Calculated properties

Compound & Space group & lab value & Method & Remark & Result \\
\hline
AsKMg & P4/nmm & - & r2SCAN and r2SCAN+rVV10 & - & electronic permittivity 5.85; ionic permittivity 4.48; refractive index 2.42; birefringence 0.263; reflectance below the gap 0.172; electronic polarisability 11.7 Å³ per formula unit \\
BaO4W & P21/m & BaO4W (I41/a): refractive index = 1.84 & r²SCAN & has imaginary modes & electronic permittivity 4.19; refractive index 2.05; birefringence 0.204; reflectance below the gap 0.118; electronic polarisability 11.0 Å³ per formula unit; highest polar longitudinal frequency 904 cm-1 \\
AuCoF6 & P-1 & - & HSE & - & electronic permittivity 2.92; refractive index 1.71; birefringence 0.220; reflectance below the gap 0.068; electronic polarisability 9.70 Å³ per formula unit \\
Ba3MoN4 & Pbca & - & r²SCAN & - & electronic permittivity 5.32; ionic permittivity 10.6; refractive index 2.31; birefringence 0.079; reflectance below the gap 0.156; electronic polarisability 24.3 Å³ per formula unit \\
Mn2O5Pr & Pbam & - & HSE & - & electronic permittivity 5.27; refractive index 2.30; birefringence 0.305; reflectance below the gap 0.154; electronic polarisability 13.3 Å³ per formula unit \\
O4VZn2 & Imma & - & HSE & - & electronic permittivity 4.68; refractive index 2.16; birefringence 0.221; reflectance below the gap 0.135; electronic polarisability 9.72 Å³ per formula unit \\
DyK3O8V2 & P-3m1 & - & r²SCAN & - & electronic permittivity 3.17; refractive index 1.78; birefringence 0.010; reflectance below the gap 0.079; electronic polarisability 22.8 Å³ per formula unit; highest polar longitudinal frequency 1011 cm-1 \\